DFT results

1. MgSe (F-43m), on the lattice of MgS: PET-OMat-S (machine-learned potential) B0 82 GPa [experimental value: MgSe (Fm-3m): bulk modulus 62.8 GPa (powder, energy-dispersive X-ray diffraction under pressure)]
2. ordered Zr₀.₅Ti₀.₅O₂ (Cm), +2% biaxial strain in the (001) plane: DFT-LDA harmonic mean of the directional hole effective masses 1.517 m_0